When MoTiN₂ in P6̄m2 is calculated with DFT-PBEsol, the lowest q = 0 optical phonon frequency ν_opt (minus sign if imaginary) is 183.2 1/cm.
We ran PET-OMat-S (machine-learned potential) on MoW₂Nb₂ in Cm and found that its bulk modulus is 233 GPa.
When γ′-AlCu₃(100) (6.3 Å thick layer) is calculated with DFT (LDA) (remark: doubtful: it includes the strain energy of another functional's geometry), the surface energy per unit area is 1.69 J m-2.
We ran PBE+D3(BJ) on the neutral H interstitial in AlGa₃N₄ in P4̄3m (32 atoms per supercell, pure elements as reference) (remark: doubtful: it includes the strain energy of another functional's geometry) and found that its defect formation energy is 3.10 eV.
We ran rVV10 on a two-dimensional structure of PbSiCTe in R3m (1-layer slab) and found that its nearest-neighbor distance averaged over all atoms is 2.166 angstrom, its distance between the outermost atomic planes is 4.249 angstrom and its lattice parameter a is 3.899 angstrom.
When the neutral N vacancy (next to 6 Mo) in Mo₃WN₄ in P3̄m1 (32-atom simulation cell) is calculated with DFT-PBE, the DOS near E_F (about ±0.4 eV) is 0.415 states/eV per atom.
When the (100) surface of KNa2AsO4 in I-42m (11.5 Å film) is calculated with DFT (LDA) (remark: doubtful: it includes the strain energy of another functional's geometry), the surface energy per unit area is 0.67 J m-2.
When a two-dimensional structure of WS₂ in P6₃/mmc (2 monolayers) is calculated with vdW-DF, the cleavage energy is 0.32 J m-2.
We ran PBE0@PBE on ZrHfS₂Se₂ in P3̄m1 and found that its computed width of the largest electronic gap close to E_F is 1.852 eV and its computed energy separation between the highest filled and lowest empty states is 1.852 eV.
Experiment gives MoWS2Se2 (alloy, P63/mmc) an optical gap of 1.74 eV (nanostructure, UV-Vis absorbance). When MoWS₂Se₂ in Pm is calculated with HSE06@PBE, the computed band gap is 1.32 eV.
When VTa₂CN₂(010) in Amm2 (8.9 Å thick layer) is calculated with DFT (LDA), the DOS near E_F (about ±0.2 eV) is 0.749 states/eV per atom.
Experimentally, Si3N4 (Fd-3m) has a band gap of 4.8 eV (c (cubic)). We ran DFT-PBEsol on gamma-Si₃N₄ in Fd3̄m and found that its computed width of the largest electronic gap close to E_F is 3.170 eV and its computed energy separation between the highest filled and lowest empty states is 3.170 eV.
We ran DFT-PBEsol on Al₄CuRu(100) in P2₁/m (12.4 Å thick layer) and found that its nearest-neighbor distance averaged over all atoms is 2.480 angstrom, its geometric slab thickness excluding atomic radii is 10.71 angstrom and its smallest interatomic separation is 2.470 angstrom.
We ran DFT-PBE on Ga₃PAsSb(112̄0) in P3m1 (8.1 Å thick layer) and found that its IP is 4.87 eV.
We ran DFT (r2SCAN) on a neutral Nb antisite on the Hf site in Al₂Nb₃HfC₂ in P3m1 (32-atom simulation cell) and found that its DOS near E_F (about ±0.4 eV) is 0.340 states/eV per atom.
We ran rSCAN on a P substitutional on C (site 6 of 6) in MoSiC₂ in P3m1 (16.7% P-doped) and found that its DOS near E_F (about ±0.4 eV) is 0.477 states/eV per atom.